DFT results

compound & space group & system & functional & remark & volume [Å³/atom] & experiment \\
\hline
trigonal VFeC & P3m1, No. 156 & +1.6% uniaxial strain along [0001] & revPBE & - & 10 & - \\
tetragonal Mg$_{2}$ZrTiO$_{6}$ & I4/m, No. 87 & - & r²SCAN+rVV10 & - & 11 & - \\
tetragonal Ag$_{3}$Cl$_{2}$Br & I4/mmm, No. 139 & - & PET-OMAD-S (machine-learned potential) & - & 21 & - \\
orthorhombic PdNi$_{6}$ & Immm, No. 71 & -0.8% biaxial strain in the (010) plane & PET-OMat-S (machine-learned potential) & - & 11 & - \\
Sr2ZrNbO6 & I4/m & -2.4% biaxial strain in the (100) plane & DFT (PBE) & - & 13 & - \\
tetragonal BaCrSb$_{2}$ & I4/mmm, No. 139 & - & DFT (PBE) & - & 30 & - \\
trigonal ordered Ge$_{0.25}$Si$_{0.75}$ & P3m1, No. 156 & +2% biaxial strain in the (10-10) plane & DFT-LDA & - & 21 & - \\
GeGa2Te4 & I-4m2 & - & DFT (PBEsol) & - & 26 & - \\
orthorhombic Ba$_{2}$SrTi$_{3}$O$_{9}$ & Cmmm, No. 65 & +2% biaxial strain in the (001) plane & r2SCAN meta-GGA & - & 13 & - \\
orthorhombic La$_{3}$NbO$_{7}$ & Cmcm, No. 63 & - & DFT-LDA & - & 14 & volume 15.01 Å³/atom (diffraction) \\
VSiC2 & P3m1 & spins ferromagnetic & DFT (PBE) & - & 11 & - \\
B1 zirconium mononitride & - & -1% biaxial strain in the (001) plane & DFT-LDA & - & 11 & unstrained ZrN (Fm-3m): volume 11.99 Å³/atom (diffraction) \\
trigonal WReSeTe$_{3}$ & P3m1, No. 156 & - & rev-vdW-DF2 & - & 24 & - \\
cubic calcium hydride & Fm$\bar{3}$m, No. 225 & at 3 GPa & PET-OMat-S+D3(BJ) (machine-learned potential) & - & 12 & CaH2 (Pnma) at ambient pressure: volume 12.25 Å³/atom (150 K, diffraction) \\
trigonal BAlAsSb & P3m1, No. 156 & at 4 GPa & DFT (PBE) & - & 20 & - \\
Sn2SeTe & P4/mmm & +1.5% biaxial strain in the (100) plane & MACE-MPA-0 (machine-learned potential) & - & 31 & - \\
tetragonal Ba$_{4}$CaSn$_{5}$O$_{15}$ & P4/mmm, No. 123 & - & r2SCAN meta-GGA & - & 14 & - \\
nevskite (bismuth monoselenide) & - & +1.6% biaxial strain in the (0001) plane & PBE+D3(BJ) & - & 29 & unstrained BiSe (Fm-3m): volume 26.87 Å³/atom (diffraction) \\
BaSrNb2O6 & Fm-3m & - & SevenNet-0 (machine-learned potential) & - & 14 & - \\
dyscrasite (Ag$_{3}$Sb) & Pmm2, No. 25 & - & r2SCAN meta-GGA & - & 20 & volume 18.93 Å³/atom (diffraction) \\
Mn3InC & Pm-3m & - & DFT (PBE) & doubtful & 13 & - \\
CaSrZr2O6 & P4/mmm & at 10 GPa & DFT (PBEsol) & - & 13 & - \\
orthorhombic ordered NiGe$_{0.5}$Si$_{0.5}$ & Pmc2$_{1}$, No. 26 & -1% biaxial strain in the (100) plane & PET-MAD-S 1.6 (machine-learned potential) & - & 13 & - \\
trigonal GaAl$_{2}$ & P$\bar{3}$m1, No. 164 & +3% uniaxial strain along [0001] & DFT (PBEsol) & - & 17 & - \\
B2 PdCu & - & at 12 GPa & DFT (PBEsol) & - & 12 & PdCu (Pm-3m) at ambient pressure: volume 13.34 Å³/atom (diffraction) \\
monoclinic In$_{2}$Sb$_{2}$SeTe$_{5}$ & Cm, No. 8 & - & DFT-LDA & - & 29 & - \\
Hf4Ta3 & Imm2 & - & DFT-LDA & - & 19 & - \\
24R-silicon carbide & - & -1.5% biaxial strain in the (0001) plane & MACE-MPA-0 (machine-learned potential) & - & 10 & unstrained SiC (24-layer polytype, R3m): volume 10.37 Å³/atom (diffraction) \\
cubic perovskite cesium calcium fluoride & - & +2% biaxial strain in the (001) plane & DFT (PBEsol) & - & 19 & - \\
monoclinic WTi$_{3}$O$_{8}$ & C2/m, No. 12 & - & DFT (PBEsol) & doubtful & 11 & - \\
TiTaRe2 & Pmmm & - & PET-OMAD-S (machine-learned potential) & - & 15 & - \\
AuTlTe2 & I-4m2 & - & DFT (PBEsol) & - & 29 & - \\